DFT results

Fe3Ni3SbAs2 [P-62m, No. 189]
functional: HSE06 hybrid DFT
remark: not the ground state
average DOS within approximately ±0.4 eV of the Fermi level: 0.212 states/eV per atom
spin polarisation near the Fermi level: 19.90 %
largest single-site spin moment (m_max): 3.395 Bohr magnetons

YHfB4 [P6/mmm, No. 191], 1 + 1 superlattice
functional: vdW-DF2
average DOS within approximately ±0.4 eV of the Fermi level: 0.237 states/eV per atom

body-centered cubic Li
functional: r2SCAN meta-GGA
average DOS within approximately ±0.4 eV of the Fermi level: 0.446 states/eV per atom
Drude ħω_p (rms average over x, y and z): 6.952 eV
mean ρ0 × λ over crystal directions: 9.691 10⁻¹⁶ Ω m²
experiment: plasma energy = 6.4 eV (by fitting optical data)

Sr2ZnAlIn2 [P1, No. 1]
functional: DFT-LDA
average DOS within approximately ±0.4 eV of the Fermi level: 0.389 states/eV per atom

Ta4WRu [P4/mmm, No. 123]
functional: r2SCAN meta-GGA
average DOS within approximately ±0.4 eV of the Fermi level: 0.531 states/eV per atom

CaMnRhAsP [Imm2]
functional: r²SCAN+rVV10
average DOS within approximately ±0.4 eV of the Fermi level: 0.480 states/eV per atom
E_mix (ref. CaMnRhP2 and CaMnRhAs2, both I-4m2): -2.671 meV atom⁻¹

Zr6CN5 [P-3m1]
functional: mBEEF
average DOS within approximately ±0.4 eV of the Fermi level: 0.295 states/eV per atom

Co4NiPtGa6 [I4/mmm, No. 139]
functional: GGA-PBEsol
average DOS within approximately ±0.4 eV of the Fermi level: 0.442 states/eV per atom
Voigt–Reuss–Hill shear modulus: 74.71 GPa
Young's modulus (Voigt–Reuss–Hill average): 198.8 GPa
ω_max(Γ) of the simulation cell: 284.0 cm^-1
Poisson's ratio (Voigt–Reuss–Hill average): 0.330
polycrystalline longitudinal sound velocity: 5.327 km/s

Mg3Cu3S4Te2 [P3m1, No. 156]
functional: rev-vdW-DF2
average DOS within approximately ±0.4 eV of the Fermi level: 0.594 states/eV per atom

AgSb2F12 [P-1, No. 2]
functional: HSE06+D3(BJ)
average DOS within approximately ±0.4 eV of the Fermi level: 0.163 states/eV per atom

B2 MgSc
functional: BEEF-vdW
average DOS within approximately ±0.4 eV of the Fermi level: 1.133 states/eV per atom

BaSrWAlO6 [F-43m, No. 216]
functional: GGA-PBEsol
average DOS within approximately ±0.4 eV of the Fermi level: 0.422 states/eV per atom
Voigt–Reuss–Hill shear modulus: 103.7 GPa
Young's modulus (Voigt–Reuss–Hill average): 262.0 GPa
ω_max(Γ) of the simulation cell: 810.0 cm^-1
E_mix (ref. Ba2WAlO6 and Sr2WAlO6, both Fm-3m): 7.221 meV atom⁻¹
Poisson's ratio (Voigt–Reuss–Hill average): 0.263

W3P2N [R32]
functional: vdW-DF3-opt2
average DOS within approximately ±0.4 eV of the Fermi level: 0.529 states/eV per atom

Zr2As2TeSe [Imm2, No. 44]
functional: GGA-PBEsol
average DOS within approximately ±0.4 eV of the Fermi level: 0.182 states/eV per atom

Hf3TaPt8 [Immm, No. 71]
functional: GGA-PBEsol
average DOS within approximately ±0.4 eV of the Fermi level: 0.546 states/eV per atom
Voigt–Reuss–Hill shear modulus: 66.68 GPa
Young's modulus (Voigt–Reuss–Hill average): 182.3 GPa
ω_max(Γ) of the simulation cell: 167.6 cm^-1
Poisson's ratio (Voigt–Reuss–Hill average): 0.367
polycrystalline longitudinal sound velocity: 4.089 km/s

TaNb3BC3 [Cm]
functional: N12
average DOS within approximately ±0.4 eV of the Fermi level: 0.351 states/eV per atom

Sc4Ga3Si5 [Cm, No. 8]
functional: r²SCAN+SOC
average DOS within approximately ±0.4 eV of the Fermi level: 0.457 states/eV per atom

Hf5ZrO6 [P-6]
functional: r2SCAN meta-GGA
average DOS within approximately ±0.4 eV of the Fermi level: 0.042 states/eV per atom
ω_max(Γ) of the simulation cell: 550.5 cm^-1
E_mix (ref. ZrO and HfO, both P-62m): -3.761 meV atom⁻¹

RuSi [R-3m]
functional: GGA-PBEsol
average DOS within approximately ±0.4 eV of the Fermi level: 0.152 states/eV per atom
Voigt–Reuss–Hill shear modulus: 119.7 GPa
Young's modulus (Voigt–Reuss–Hill average): 313.9 GPa
elastic stiffness coefficient c11: 429.4 GPa
elastic stiffness coefficient c12: 186.4 GPa
elastic stiffness coefficient c13: 217.7 GPa

MgSn2As2 [C2/m, No. 12]
functional: GGA-PBEsol
average DOS within approximately ±0.4 eV of the Fermi level: 0.281 states/eV per atom

PdRh2Al3 [P-3m1, No. 164]
functional: r2SCAN meta-GGA
average DOS within approximately ±0.4 eV of the Fermi level: 0.473 states/eV per atom

HfV2In4 [I4/mmm, No. 139]
functional: LAK
average DOS within approximately ±0.4 eV of the Fermi level: 0.569 states/eV per atom

La6BiSe12 [R-3, No. 148]
functional: BEEF-vdW
average DOS within approximately ±0.4 eV of the Fermi level: 0.372 states/eV per atom

L12 MnPt3 [Pm-3m]
functional: HSE06 hybrid DFT
average DOS within approximately ±0.4 eV of the Fermi level: 0.495 states/eV per atom
spin polarisation near the Fermi level: 9.86 %
largest single-site spin moment (m_max): 4.343 Bohr magnetons
experiment: ordered moment = 3.6 μB (Cu3Au type, for Mn, 77 K, atomically ordered)

Nb2VCN2 [Amm2]
functional: r2SCAN meta-GGA
average DOS within approximately ±0.4 eV of the Fermi level: 0.469 states/eV per atom

Pd2InAl2 [C2/m, No. 12]
functional: r²SCAN+rVV10
average DOS within approximately ±0.4 eV of the Fermi level: 0.252 states/eV per atom

Ta3TiV2N6 [P-6, No. 174]
functional: SCAN+rVV10
average DOS within approximately ±0.4 eV of the Fermi level: 0.167 states/eV per atom

ZrV2GaN [Cmcm, No. 63]
functional: HSE06 hybrid DFT
average DOS within approximately ±0.4 eV of the Fermi level: 0.391 states/eV per atom
ω_max(Γ) of the simulation cell: 595.8 cm^-1
E_mix (ref. Zr3GaN and V3GaN, both Cmcm): 90.97 meV atom⁻¹

Sc8Si5C [I-4]
functional: GGA-PBEsol
average DOS within approximately ±0.4 eV of the Fermi level: 0.503 states/eV per atom
Voigt–Reuss–Hill shear modulus: 47.86 GPa
Young's modulus (Voigt–Reuss–Hill average): 122.0 GPa
ω_max(Γ) of the simulation cell: 412.9 cm^-1
Poisson's ratio (Voigt–Reuss–Hill average): 0.274
polycrystalline longitudinal sound velocity: 6.753 km/s

NbVAu2 [P4/mmm, No. 123]
functional: HISS
average DOS within approximately ±0.4 eV of the Fermi level: 0.558 states/eV per atom
ω_max(Γ) of the simulation cell: 225.2 cm^-1
E_mix (ref. NbAu and VAu, both P4/mmm): -0.122 meV atom⁻¹

Zr4Ti4Si3Ge [I4mm, No. 107]
functional: vdW-DF-cx
average DOS within approximately ±0.4 eV of the Fermi level: 0.848 states/eV per atom

In6Al2N5As3 [Cm]
functional: DFT-LDA
average DOS within approximately ±0.4 eV of the Fermi level: 0.107 states/eV per atom